{"formula": "BaCdSe2", "sg": "R-3m", "case": "at 6 GPa", "xc": "PBE0@PBE", "calculated band-gap energy [eV]": 2.91}
{"formula": "luzonite Ga3AlAs4", "case": "at a pressure of 6 GPa", "xc": "rSCAN", "calculated band-gap energy [eV]": 1.62, "experiment": "Ga0.75Al0.25As (alloy, F-43m): band gap 1.81 eV (film, 300 K, direct, reflectivity)"}
{"formula": "HfZrO4", "sg": "#4", "case": "(100) biaxial strain, ε = +1.6%", "xc": "HSE06@PBE", "calculated band-gap energy [eV]": 5.65}
{"formula": "NbMoS4", "sg": "#164", "case": "(0001) biaxial strain, ε = -1.6%", "xc": "GFN1-xTB (tight binding)", "remark": "doubtful: it relaxed to a cell whose proportions differ from the given one's by over 8%", "calculated band-gap energy [eV]": 0.00}
{"formula": "HfZr3O8", "sg": "#25", "case": "(100) biaxial strain, ε = +0.8%", "xc": "HSE06@PBE", "calculated band-gap energy [eV]": 6.15}
{"formula": "Ni2In3", "sg": "#164", "case": "(0001) biaxial strain, ε = +1%", "xc": "r²SCAN+rVV10", "calculated band-gap energy [eV]": 0.00}
{"formula": "15R-SiC", "xc": "BLYP", "calculated band-gap energy [eV]": 2.26, "experiment": "band gap 2.9 eV (15R, indirect)"}
{"formula": "Al4AsP3", "sg": "#215", "xc": "DFT-LDA", "calculated band-gap energy [eV]": 1.13}
{"formula": "cristobalite-type GeO2", "sg": "#92", "case": "(110) biaxial strain, ε = +0.8%", "xc": "HSE06@PBE", "calculated band-gap energy [eV]": 5.30, "experiment": "unstrained GeO2 (rutile, P42/mnm): band gap 4.6 eV (single crystal, spectroscopic ellipsometry)"}
{"formula": "Ag3In4", "sg": "#139", "case": "-1.5% uniaxial deformation along [001]", "xc": "GGA-PBEsol", "calculated band-gap energy [eV]": 0.00}
{"formula": "Zn6S3SeTe2", "sg": "#156", "xc": "GGA-PBEsol", "calculated band-gap energy [eV]": 0.32}
{"formula": "K2As4S7", "sg": "#15", "xc": "HSE06@PBE", "calculated band-gap energy [eV]": 2.52}